DFT results

rhombohedral TiMo$_{6}$ (R-3m) by GAM => average DOS within approximately ±0.2 eV of the Fermi level 0.501 states/eV per atom
trigonal CaScCu$_{2}$Ga$_{2}$ (P-3m1) by GGA-PBEsol (remark: without LO-TO splitting) => ω$_{max}$(Γ) 247 cm^-1
tetragonal Sr$_{4}$CoAu (P4/mmm) by GGA-PBEsol => min. optical phonon freq. at Γ (imag. as negative) 16.00 cm^-1
cubic Ca$_{4}$Au$_{4}$BiSb$_{3}$ (P-43m), keeping the Sr$_{4}$Au$_{4}$BiSb$_{3}$ lattice by GGA-PBEsol (remark: without LO-TO splitting) => ω$_{max}$(Γ) 171 cm^-1
3R-MoS2 (R3m), -2% uniaxial strain along [1-100] by DFT-LDA => volume 17 Å3/atom; vs experimental value: unstrained MoS2 (R3m): volume = 17.61 Å³/atom (diffraction)
orthorhombic CdZn$_{2}$S$_{2}$Se (C222), (001) in-plane biaxial strain of +1% by PET-MAD-S 1.6 (machine-learned potential) => min. optical phonon freq. at Γ (imag. as negative) 36.59 cm^-1
tetragonal HfPdAl$_{2}$ (P4/mmm), keeping the HfPdGa$_{2}$ lattice by rev-vdW-DF2 => average DOS within approximately ±0.2 eV of the Fermi level 0.413 states/eV per atom, average Fermi velocity 6.171 10⁵ m/s
orthorhombic ZrNb$_{2}$Pd$_{3}$Zn$_{6}$ (Imm2) by GGA-PBEsol => min. optical phonon freq. at Γ (imag. as negative) 36.92 cm^-1
InSnTe3 (P-31m) by optB88-vdW => average DOS within approximately ±0.4 eV of the Fermi level 0.264 states/eV per atom
Al3InSe8 (Cm) by PET-OMat-S+D3(BJ) (machine-learned potential) => frequency of the highest optical mode at Γ in the computed cell 352.6 cm^-1
γ′-Ni$_{3}$Al, (110) in-plane biaxial strain of +3.6% by SevenNet-l3i5 (machine-learned potential) => min. optical phonon freq. at Γ (imag. as negative) 164.3 cm^-1
fluorite-type NiSi$_{2}$, (001) in-plane biaxial strain of +1% by DFT-LDA => ρλ figure of merit for basal-plane transport 12.02 10⁻¹⁶ Ω m², (ρλ)_c 13.27 10⁻¹⁶ Ω m², E$_{strain}$ 1.236 meV atom⁻¹, mean in-plane stress (negative in compression) 1.619 GPa
Rb5BrI4 (I4/mmm) by HSE => calculated electronic band gap 4.8 eV
monoclinic ordered Na$_{3}$AlAs$_{1.5}$P$_{0.5}$ (Cm) by DFT-LDA => volume 22 Å3/atom
MgHg2O3 (Immm) by r²SCAN (remark: doubtful: it relaxed to a cell whose proportions differ from the given one's by over 8%) => average DOS within approximately ±0.2 eV of the Fermi level 0.171 states/eV per atom
tetragonal BaPdInSi$_{2}$ (I4mm) by SevenNet-l3i5 (machine-learned potential) => C$_{44}$ 21.59 GPa, Poisson's ratio (Voigt–Reuss–Hill average) 0.348, longitudinal wave velocity of the polycrystalline aggregate 3.815 km s⁻¹, polycrystalline transverse sound velocity 1.842 km s⁻¹, elastic Debye temperature θ$_{D}$ 218.3 K